Computed values

1. HfSi3O8 (P2/m), on the lattice of GeSi3O8: revPBE calculated band gap 1.7 eV
2. HfTiN2 (P-6m2): SevenNet-0 (machine-learned potential) average volume per atom 11 A^3/atom
3. Gd3LaS6 (P3m1): MACE-MPA-0 (machine-learned potential) stiffness matrix element C44 37.25 GPa
4. MoW6N7 (Cm), +1% uniaxial strain along [010], other dimensions held: PBE density of states within about 0.4 eV of the Fermi energy 0.537 states/eV per atom, ΔE vs. the undeformed cell 1.986 meV atom⁻¹, tension-positive uniaxial stress 6.075 GPa
5. TiAlN2 (P-4m2): PET-MAD-S 1.6 (machine-learned potential) lowest ω_opt(Γ) (< 0 if imaginary) 290.1 cm⁻¹
6. ordered In0.5GaAl0.5S3 (Cm): PBEsol conduction-band effective mass 0.16 m0
7. CePdGa6 (P4/mmm): PBE net magnetic moment μ 0.1 μB per atom; vs observed: saturation moment per atom = 0.1375 μB (layered tetragonal, single crystal, in a saturating field, 2 K, SQUID magnetization)
8. W2GaCuO8 (P2), -3.6% uniaxial strain along [001], other dimensions held: r2SCAN (remark: doubtful) ΔE vs. the undeformed cell 14.69 meV atom⁻¹
9. BaSb2Te4, isolated sheet: PBE electron affinity (EA) 4.6 eV
10. Ni6PtCo (P4/mmm): WC (remark: doubtful: it includes the strain energy of another functional's geometry) E_form 0.0 eV atom⁻¹
11. monoclinic WO3 (P21/c), -1.6% uniaxial strain along [001]: PBE (remark: doubtful: the cells may differ in a second way, such as a distortion that only some of them made, so their differences needn't come from the stated change) unit cell dimension a 7.747 Å, cell length b 7.603 Å, crystal density 6.753 g/cm^3, mean nearest-neighbour distance 1.813 Å, shortest O–X distance (X in the first shell) 1.801 Å, maximum first-shell bond length around oxygen 2.004 Å; vs observed: WO3 (monoclinic, P21/c): a = 7.297, b = 7.528, c = 7.68 Å (powder, P21/n setting, XRD Rietveld refinement, on the paper's own axes); unstrained WO3 (P21/c): density = 7.27 g/cm³
12. ordered In0.5Ga0.375Al0.125N (Pm), +2% biaxial strain in the (001) plane, other dimensions held: GFN1-xTB (tight binding) ΔE vs. the undeformed cell 6.858 meV atom⁻¹, direction-averaged in-plane stress σ_ip (positive for tension) 3.522 GPa
13. Mg2Br3Cl, sheet: r2SCAN E_vac − E_VBM 7.1 eV
14. ordered Ta0.5Nb0.5HfGe2 (Pmmm): PET-OMat-S (machine-learned potential) average volume per atom 18 A^3/atom
15. ordered MoSe1.75S0.25, isolated sheet, -1% biaxial strain in its plane: GFN1-xTB (tight binding) conduction-band effective mass 0.61 m0
16. tsumoite (BiTe), -1.5% biaxial strain in the (0001) plane, other dimensions held: PBE+D3(BJ) mean nearest-neighbour distance 3.078 Å, shortest Te–X distance (X in the first shell) 3.051 Å, maximum first-shell bond length around tellurium 3.218 Å